Ga2Al4N3P3 in Cm, biaxially strained by +2% in the (100) plane, cell otherwise fixed | PET-OMAD-S (machine-learned potential) | energy difference ΔE with respect to the unstrained lattice 10.05 meV atom⁻¹ | average in-plane stress (tensile positive) 5.158 GPa
ZnMg4Se2Te3 in C2/m | DFT-PBEsol (remark: doubtful) | directionally averaged hole effective mass (harmonic mean) 0.498 m_0
Ba3Pb4 in Immm | DFT-r2SCAN | calculated E_g 0.0 eV
W2CoIrSi2 in R-3m, fixed W2CoNiSi2 cell | DFT-HSE06 | density of states N(E) averaged over approximately E_F ± 0.2 eV 0.400 states/eV per atom
Mo3W3Si2 in R32, -1% (0001) biaxial strain | DFT-r2SCAN (remark: doubtful) | density of states N(E) averaged over approximately E_F ± 0.2 eV 0.425 states/eV per atom
alpha-titanous chloride, fixed VCl3 cell | DFT (LDA) | density of states N(E) averaged over approximately E_F ± 0.2 eV 0.615 states/eV per atom | spin polarization near E_F 91.99 % | largest on-site spin moment 0.871 μB
hexagonal tungsten monocarbide in P-6m2, biaxially strained by +1.5% in the (11-20) plane, cell otherwise fixed | DFT-HSE06 | density of states N(E) averaged over approximately E_F ± 0.2 eV 0.083 states/eV per atom | energy difference ΔE with respect to the unstrained lattice 15.31 meV atom⁻¹ | average in-plane stress (tensile positive) 15.45 GPa
Pd2InBi3 in Amm2 | DFT-r2SCAN | calculated density 10.56 g/cm³ | average nearest-neighbor distance ⟨d_NN⟩ 2.895 Å | cell parameter a 3.339 Å | b-axis length 4.139 Å | c 21.71 Å | mean first-shell distance ⟨R⟩ for the Pd site 3.037 Å
wurtzite-stannite Cu2CdGeS4 in Pmn21, +1% biaxial strain in the (010) plane, other dimensions held | DFT-HSE06 | calculated E_g 1.7 eV; vs measured: unstrained Cu2CdGeS4 (Pmn21): band gap 2.04 eV (powder, external quantum efficiency edge)
C8H12O4 in P-1 | r2SCAN0 | calculated smallest valence-to-conduction band gap at the same k-point 6.050 eV
BaCa3Ni6Cu2 in R3m | MACE-MPA-0 (machine-learned potential) (remark: without LO-TO splitting) | maximum zone-center phonon frequency (no LO-TO splitting) 198 cm-1
MgIn2 in I4/mmm, +4.5% [110] uniaxial strain, lateral dimensions fixed | DFT-PBEsol (remark: without LO-TO splitting) | maximum zone-center phonon frequency (no LO-TO splitting) 168 cm-1
BaGe7P12 in R-3 | MACE-MPA-0 (machine-learned potential) | lowest optical phonon frequency at Γ (imaginary shown as negative) 53.06 cm-1
Sr2RuPbO6 in P4/mmm | SevenNet-l3i5 (machine-learned potential) | elastic constant C44 38.27 GPa | ν_H 0.302 | isotropic aggregate V_P 5.395 km/s | polycrystalline transverse sound velocity 2.871 km/s | θ_D from the mean sound velocity 394.1 K
Co2Cu4AgTi in Pmm2 | EAM (force field) | arithmetic mean of the Voigt and Reuss shear moduli 34.68 GPa | VRH-averaged elastic modulus E 94.98 GPa | ν_H 0.369 | isotropic aggregate V_P 4.496 km/s | polycrystalline transverse sound velocity 2.047 km/s | θ_D from the mean sound velocity 290.4 K
BaPt2P in I41/amd | DFT-HSE06 | formation enthalpy -1.1 eV atom⁻¹
Cu3Si (tricopper silicide) in Fm-3m | DFT-HSE06 | density of states N(E) averaged over approximately E_F ± 0.2 eV 0.183 states/eV per atom | mean Fermi speed 13.43 10⁵ m/s | arithmetic mean of the Voigt and Reuss shear moduli 32.37 GPa | VRH-averaged elastic modulus E 90.11 GPa | elastic constant C11 143.4 GPa | elastic constant C12 136.4 GPa
Mg4Pt2PdCu in R-3m | DFT-PBEsol | average volume per atom 15 Å^3/atom
delafossite YCuO2 in R-3m, +2% (0001) biaxial strain | DFT-PBEsol | directionally averaged hole effective mass (harmonic mean) 1.612 m_0 | energy difference ΔE with respect to the unstrained lattice 6.416 meV atom⁻¹ | average in-plane stress (tensile positive) 3.719 GPa
Sc2PtGa in P4/mmm | r2SCAN+rVV10 | calculated E_g 0.0 eV
AgGaSe2O8 in C2/m, under uniaxial strain of +1.2% in the [001] direction | DFT (LDA) | CBM effective mass 0.40 m_0
Mn4N (tetramanganese nitride) in Pm-3m, +1.5% (110) biaxial strain | DFT-PBEsol (remark: doubtful: the run may have ended in a false, metastable or unconverged electronic or spin state) | total magnetic moment per atom 0.3 Bohr magnetons per atom; vs measured: unstrained Mn4N (Pm-3m): saturation moment per atom 0.192 μB (0 K)
Co2CuSn4 in C2/m | PBEsol+DMFT | calculated E_g 0.0 eV
WPtS3Se in Pm | r2SCAN+rVV10 | calculated density 7.712 g/cm³ | average nearest-neighbor distance ⟨d_NN⟩ 2.386 Å | cell parameter a 5.907 Å | b-axis length 3.342 Å | c 6.045 Å | cell angle beta (conventional cell) 91.25 °